PBE+D3(BJ) gives In₃GaSe₂S₂ (R3m) a cell parameter a of 3.889 Å and a length of lattice vector c of 48.49 Å.

DFT (PBE) predicts that the Br_{Cl} defect in a sheet of ZrNCl (1 of 8 replaced) (remark: doubtful: it includes the strain energy of another functional's geometry) has a ΔE_sub of 0.4 eV.

DFT (PBE) predicts that the AgSe (110) surface (F4̄3m) (14.8 Å thick film) has a WF of 5.8 eV.

PBE+D4 predicts that the Bi₂O₂Te (101) surface (I4/mmm) (7.6 Å thick film) (remark: doubtful: it includes the strain energy of another functional's geometry) has a surface formation energy of 0.7 J/m^2.

r²SCAN+rVV10 predicts that the neutral Ge_{Se} defect (site 7 of 7) in GeBi₃SbSe₇ (P3m1) (36-atom supercell) has a mean outward displacement of first-shell atoms from the defect site of -0.120 Å and a maximum change in position of a host atom of 0.151 Å.

DFT (LDA) gives the (10-10) surface of CoNi2Si6 (P-3m1) (13.0 Å film) a WF of 4.9 eV.

DFT (PBE) predicts that AsPV₂O₈ (Amm2) has a magnetic moment per atom of 0.3 μ_B/atom.

DFT (LDA) gives a slab cut parallel to the (0001) plane of Fe (approximately 10 Å thick, with Ru on the outermost Fe sites) a WF of 5.7 eV.

DFT (LDA) gives a sheet of HfSSe (P3m1) (4 layers) (remark: doubtful) an ionization potential (IP) of 5.8 eV.

DFT (PBE) gives Sb substituting for Ta in TaWS2Se2 (P3m1) (1 in 4) a near-Fermi-level density of states (DOS, window half-width ≈ 0.4 eV) of 0.236 states/eV per atom.

PBEsol+D3(BJ) gives a neutral Cd vacancy (next to 3 S and 1 Te) in Cd2MgZnS3Te (Pm) (32-atom cell, from the pure elements) (remark: doubtful: it includes the strain energy of another functional's geometry) an E_form of 3.6 eV.

Measurements on bulk ZrO2 (P21/c) find a band gap of 5.5 eV. HSE06@PBE gives the (001) facet of baddeleyite (ZrO₂) (8.0 Å thick film) a theoretical band gap of 5.8 eV.

HSE06@PBE predicts that an atomically thin sheet of GaB₃N₃As (Cm) (number of layers: 1) (remark: doubtful) has a CBM depth below vacuum of 2.5 eV.

DFT (PBE) predicts that the neutral Si_{Ge} defect (site 8 of 9) in ordered Ge₀.₇₅Si₀.₂₅ (Cm) (36-atom cell, Ge-rich growth conditions) has an E_form of 0.0 eV.

DFT (PBE) predicts that the (11-20) surface of Ga2AlP3 (P3m1) (3.9 Å film) has a CBM depth below vacuum of 3.7 eV.

DFT (r2SCAN) predicts that the Cd_{In} defect in InAl₃AsSb₃ (R3m) (1 of 4 replaced) has a ΔE_sub of 0.5 eV.